r2SCAN meta-GGA predicts that CaLaSbTe in R3m has an average electron effective mass of 0.31 m₀.
r2SCAN meta-GGA gives MgHfNiZn in #216 an electrical resistivity at 300 K of 27.0 μΩ·cm.
PET-OMat-S+D3(BJ) (machine-learned potential) gives NaSbSe2 in #166 an average volume per atom of 25.0 Å3/atom.
vdW-DF3-opt1 gives Ca3SnSe4 in #123 (at a pressure of 0.5 GPa) an average volume per atom of 25.6 Å3/atom.
SCAN gives PtPd3 in #65 a D(E) averaged from about 0.2 eV below to about 0.2 eV above EF of 1.840 states/eV per atom, an avg. Fermi velocity vF of 2.841 10⁵ m/s and a total energy with respect to the Pm-3m structure of -1.95 meV/atom.
DFT-LDA gives Po3Se2S4 in #1 (remark: doubtful: it relaxed to a cell whose proportions differ from the given one's by over 8%) a ΔEf of -0.07 eV per atom.
r²SCAN+D3(BJ) predicts that Ag2ZrCl6 in #148 (remark: without LO-TO splitting) has a highest optical phonon frequency at Γ of 327 cm⁻¹.
DFT (PBEsol) gives Mg4CoNiO6 in #12 a magnetic moment of 0.42 Bohr magnetons per atom.
WC gives MgZnO2 in I41/amd (-1.6% uniaxial strain along [001]) an average volume per atom of 9.6 Å3/atom.
BLYP predicts that VPt in #221 has a D(E) averaged from about 0.2 eV below to about 0.2 eV above EF of 1.738 states/eV per atom and a highest spin magnetic moment among all atomic sites of 1.832 μB.
r2SCAN meta-GGA gives RhCuTe4 in #10 an average volume per atom of 25.8 Å3/atom.
AM05 predicts that MgIn2 in #65 has a D(E) averaged from about 0.4 eV below to about 0.4 eV above EF of 0.408 states/eV per atom.
DFT-LDA predicts that In2GaP2As in #119 ((001) biaxial strain, ε∥ = +3%, ε⊥ = 0) has a strain-induced change in total energy of 19.70 meV/atom and a half-trace of the in-plane stress tensor (compression negative) of 4.071 GPa.
r2SCAN meta-GGA predicts that anatase HfO2 (ε_[001] = +1%, uniaxial) has an average transverse strain of -0.309 %.
r²SCAN+D4 predicts that ordered Zn0.5Cd0.5O in #123 has an average volume per atom of 11.6 Å3/atom.
Experiment gives unstrained CaMg2N2 (trigonal P-3m1) a band gap of 3.2 eV (powder, 300 K, diffuse reflectance). DFT (PBEsol) predicts that CaMg2N2 in #164 (ε_[0001] = -0.75%, uniaxial) has a calculated minimum direct band gap of 2.171 eV.
PET-OMAD-S (machine-learned potential) gives Ti5Nb3 in P4/mmm an elastic stiffness c44 of 9.54 GPa, a ν_VRH of 0.440, an aggregate compressional wave velocity VP of 4.545 km/s, a polycrystalline transverse sound velocity of 1.484 km/s and a θD from elastic constants of 196.5 K.
GFN1-xTB (tight binding) predicts that ordered W0.5Mo0.5S1.5Se0.5 in #156 (uniaxial [0001] strain of +3.6%, laterally clamped) (remark: doubtful: it relaxed to a cell whose proportions differ from the given one's by over 8%) has a strain-induced change in total energy of 5.053 meV/atom and a σ (uniaxial, tension positive) of 2.248 GPa.
r2SCAN meta-GGA gives FrRuF6 in #166 a highest spin magnetic moment among all atomic sites of 1.841 μB.
r²SCAN+D3(BJ) gives InSbS3 in #12 an average electron effective mass of 0.46 m₀.
r2SCAN meta-GGA predicts that ZrRuAl2 in #216 has a mass density of 6.441 g/cm^3, an average nearest-neighbor distance of 2.742 Å, a cell length a of 6.333 Å and an average distance from the Zr site to its 8 nearest neighbors of 2.742 Å.
r2SCAN meta-GGA predicts that ordered In0.75Al0.25As in #25 has a lowest optical phonon frequency at Γ (imaginary shown as negative) of 52.30 cm⁻¹, a mean κ_lat (T = 300 K) of 16.24 W m⁻¹ K⁻¹ and a Tr(κL)/3 at 300 K with zero isotopic mass variance of 16.26 W m⁻¹ K⁻¹.
rev-vdW-DF2 gives TiSi in #123 a lowest optical phonon frequency at Γ (imaginary shown as negative) of 210.5 cm⁻¹.
Experimentally, MgB2 (P6/mmm) has a volume of 9.68 Å³/atom (diffraction). BLYP predicts that AlB2-type MgB2 in #191 has an average volume per atom of 10.0 Å3/atom.